Calculated properties

Q: What does r2SCAN+rVV10 give for Au₃Cs₄PH₂ (Amm2)?
A: The formation energy from the elements is -0.35 eV/atom.

Q: What does DFT-r2SCAN give for LuSrO₂F (P-3m1)?
A: The theoretical Eg^dir is 4.89 eV.

Q: What does DFT-r2SCAN give for the (111) surface plane of AuCu3-type Sn₃Y?
A: The work function φ is 3.94 eV.

Q: What does DFT-PBE give for NiFeSi (Pnma)?
A: The decomposition energy (negative if stable) is 46 meV per atom.

Task: estimate the DFT-r2SCAN result for AlMgSr (Imm2).
Answer: volume 28.7 Å³ per atom

Q: What does r2SCAN+rVV10 give for Mg7Zr3As4Se6 (R-3m) (no spin)?
A: The volumetric mass density is 4.97 g/cm3, the cohesive energy is 4.30 eV/atom and the N(EF) is 0.117 per eV per atom.

Task: estimate the DFT-r2SCAN result for double perovskite UZnSr₂O₆.
Answer: magnetic moment per atom 0.00 μB/atom

Task: estimate the DFT-r2SCAN result for Be₃BaO₄ (P-62c).
Answer: formation energy from the elements -2.94 eV/atom

Q: What does r2SCAN+U+rVV10 give for TiMnRb₂Cl₆ (C2/m) (remark: the magnetic order is undecided)?
A: The largest atomic magnetic moment is 4.42 μ_B, the Js is 0.00 T and the energy change from FM to the most stable non-FM ordering is -91.9 meV per magnetic atom.

Q: What does DFT-r2SCAN give for LuRu2Ge2 (I4/mmm)?
A: The magnetic moment per atom is 0.00 μB/atom.

Task: estimate the DFT-r2SCAN result for LaKTe₂ (R-3m).
Answer: r2SCAN electronic dielectric constant 5.66

Q: What does r2SCAN+rVV10 give for NbBO4 (I41/amd)?
A: The magnetic moment per atom is 0.00 μB/atom.

Task: estimate the r2SCAN+U result for CrMnNaO₄ (Pnma).
Answer: formation energy from the elements -2.12 eV/atom

Q: What does DFT-r2SCAN give for Fe₂BaOSe₂ (Pmmn)?
A: The magnetic moment per atom is 0.00 μB/atom.

Task: estimate the DFT-r2SCAN result for SnNiLa (P2₁3).
Answer: magnetic moment per atom 0.00 μB/atom

Q: What does r2SCAN+U give for LiNiCl3 (Fddd)?
A: The magnetic moment per atom is 0.40 μB/atom.

Q: What does DFT-r2SCAN give for brownmillerite dicalcium aluminate?
A: The volumetric mass density is 3.50 g/cm3, the decomposition energy (negative if stable) is -2 meV per atom and the cohesive energy is 6.15 eV/atom.
As measured, Ca2Al2O5 (Ima2) has a density of 3.481 g/cm³ (X-ray density).

Task: estimate the r2SCAN+U result for βII-lithium cobalt silicate.
Answer: largest atomic magnetic moment 2.51 μ_B, Js 0.00 T and energy change from FM to the most stable non-FM ordering -5 meV per magnetic atom

Q: What does r2SCAN+D3 give for fcc strontium (no spin)?
A: The volume is 55.5 Å³ per atom.
When Sr (Fm-3m) is measured, the volume is 56.32 Å³/atom (diffraction).

Q: What does r2SCAN+rVV10 give for Bi₂AuCuK₄ (C2/m)?
A: The volume is 33.5 Å³ per atom.

Task: estimate the DFT-r2SCAN result for Mn₄Ca₃O₈ (C2).
Answer: volume 12.3 Å³ per atom

Task: estimate the DFT-r2SCAN result for BePt₂ (Cmcm).
Answer: formation energy from the elements -0.55 eV/atom

Q: What does r2SCAN+U give for TiCoY₂O₆ (P2₁/c)?
A: The magnetic moment per atom is 0.00 μB/atom.

Q: What does r2SCAN+rVV10 give for CdSiF6 (R-3)?
A: The volumetric mass density is 4.06 g/cm3, the decomposition energy (negative if stable) is 72 meV per atom and the cohesive energy is 4.49 eV/atom.

Task: estimate the r2SCAN+U result for CrCuTl₂Br₆ (Fm-3m).
Answer: theoretical Eg^dir 1.08 eV

Q: What does r2SCAN+rVV10 give for Tl₂C₆S (P-3m1)?
A: The shear modulus μ is 41 GPa and the modulus of elasticity is 102 GPa.

Q: What does DFT-r2SCAN give for Fe₄Sr₄O₁₁ (P4/mmm) (remark: the magnetic order is undecided)?
A: The magnetic moment per atom is 0.00 μB/atom.

Task: estimate the r2SCAN+U result for VAlO₃ (R3c).
Answer: volumetric mass density 4.48 g/cm3

Task: estimate the DFT-r2SCAN result for lanthanum diantimonide (Cmce).
Answer: formation energy from the elements -1.03 eV/atom
When it is measured, the formation enthalpy is -276 kJ/mol (300 K, direct-reaction isoperibol calorimetry).

Q: What does DFT-HSE06 give for Bi₃Tm₂Tl₅Te₁₀ (C2/m) (remark: 4f levels left out)?
A: The theoretical Eg^dir is 1.24 eV.

Task: estimate the DFT-r2SCAN result for niobium(III) oxide (C2/c).
Answer: volume 11.6 Å³ per atom

Q: What does r2SCAN+U give for CrFeKO₄ (Cc)?
A: The volume is 16.2 Å³ per atom.